* W2TiSi2C5 (R3m), +2% [0001] uniaxial strain: DFT-HSE06 calculated band gap 0.00 eV
* ZrAuLi (I4mm): SevenNet-0 (machine-learned potential) (remark: doubtful: it relaxed to a cell whose proportions differ from the given one's by over 8%) elastic constant C44 27.67 GPa, Poisson's ratio (Hill average) 0.401
* NbCoSi (F-43m): DFT (LDA) bulk modulus 220 GPa
* ordered Ga0.25Al0.75N (P3m1), uniaxial strain ∥ [0001]: +1.5%, transverse dimensions constant: DSH calculated band gap 5.16 eV [observed: Ga0.25Al0.75N (alloy, wurtzite, P63mc): band gap = 5.25 eV (film, 300 K, deep-UV photoluminescence)]
* Ti4AuAg (Cmmm): OFR2 calculated band gap 0.00 eV
* Sr4SbPBr2 (I-4m2), P = 1 GPa: DFT-r2SCAN (remark: without LO-TO splitting) top optical phonon 260 cm⁻¹
* MgZn2Se2Te (P3m1): DFT-r2SCAN mean lattice thermal conductivity at 300 K 8.097 W/(m K), lattice thermal conductivity across the c axis at 300 K 8.369 W/(m K), lattice thermal conductivity along the c axis at 300 K 7.553 W/(m K), mean lattice thermal conductivity at 300 K with a single isotope of each element 8.473 W/(m K)
* ZrTiAu (I4mm): DFT-r2SCAN lowest optical phonon at the zone centre (negative if imaginary) 107.8 cm⁻¹